Simulation summary

Crystal  Symmetry  Case  Method  Remark  Computed E_g [eV]  lab value
Hf1 Si7 W4  Amm2  at 4 gigapascals  DFT (PBEsol)  -  0.0  -
Sn3 Th5  P6₃/mcm  -  DFT (r2SCAN)  -  0.0  -
Mo1 S4 V1  P-6m2  -  LDA (VWN)  -  0.0  -
I1 N1 Pt2  P-4m2  -  hybrid DFT (HSE06)  -  0.0  -
VPt2Si3  Pmc21  -  optB88-vdW  -  0.0  -
Li2MgSb  P4/mmm  -  PBE+D3(BJ)  -  0.0  -
rock-salt burnt lime  Fm-3m  -  DFT (r2SCAN)  -  4.2  band gap = 7.0 eV (NaCl type, approximate value)
C4 Hf1 Si3  P3m1  -  mBJ  -  1.6  -
Al1 As2 Ga2 P1  Imm2  biaxial ε_∥ = +1%, (001) plane  mBJ  -  2.0  -
rock-salt scandium(III) nitride  -  -  AM05  -  0.0  band gap = 0.9 eV
alpha-trilithium nitride  -  -  HSE06@PBE  -  2.1  band gap = 2.18 eV (hexagonal alpha-Li3N, single crystal, optical measurement)
ordered Hf₀.₇₅Zr₀.₂₅S₂  P-4m2  at the lattice parameters of Hf₃TiS₈  hybrid DFT (HSE06)  -  1.5  -
ordered Hf₀.₅Ti₀.₅IrSi₂  Pm  -2% uniaxial strain parallel to [010]  DFT (PBEsol)  -  0.0  -
tantalum dioxide fluoride  P4/mmm  -1.5% uniaxial strain parallel to [110]  GW (G₀W₀@PBE)  -  2.9  unstrained TaO2F (Pm-3m): optical gap = 4.1 eV (powder, diffuse reflectance)
N3 Nb1 Ta1 Zr1  Imm2  +0.5% uniaxial strain parallel to [100]  rev-vdW-DF2  -  0.0  -
Al1 Ga2 Sb3  I-4m2  under +0.75% shear between [110] and [001]  DFT (PBE)  doubtful: the gap is so narrow that the bands may be crossed or inverted  0.1  -
ordered LiTa₀.₅Nb₀.₅O₃  R3  -  DFT (r2SCAN)  -  3.8  -
Hf1 O4 V1  P-42₁m  biaxial ε_∥ = +2%, (001) plane  DFT (PBEsol)  -  0.0  -
CoFe2O4  Fd-3m  -3% biaxial strain in the (001) plane  DFT (PBEsol)  -  0.0  -
Co3NiSi4  R3  at 1.5 GPa  DFT (LDA)  -  0.0  -
Pb1 S1 Se1 Sn1  Pmm2  -  DFT (PBEsol)  -  0.0  -
Fe5 Ge2 Hf1 Sn2  Cm  -  DFT (PBE)  -  0.0  -
NbP  P-6m2  -0.75% biaxial strain in the (0001) plane  DFT (PBE)  -  0.0  unstrained NbP (non-centrosymmetric tetragonal, I41md): band gap = 0 eV (metallic, no gap)
lead(II) titanate  Amm2  -  GW (G₀W₀@PBE)  -  3.9  -
Mo1 Si6 W2  C222  at 2.5 gigapascals  DFT (LDA)  -  0.0  -
MgZnAl4O8  F-43m  +1.2% biaxial strain in the (001) plane  DFT (PBE)  -  4.2  -
Mg5In  P-62m  +0.75% uniaxial strain along [0001]  SCAN  -  0.0  -
AlBN2  P-4m2  +2.4% shear strain between [100] and [001]  GW (G₀W₀@PBE)  -  4.5  -
W2MoS5Se  -  sheet, +1% uniaxial strain along a shortest lattice vector, other dimensions held  HSE06@PBE  -  2.2  -
Au2 In1  I4/mmm  -  rev-vdW-DF2  -  0.0  -
Fe2 Ir1 Ni2 Pd3  Pmmm  -  DFT (LDA)  -  0.0  -
ZrSSe  -  sheet  HSE03  -  1.1  -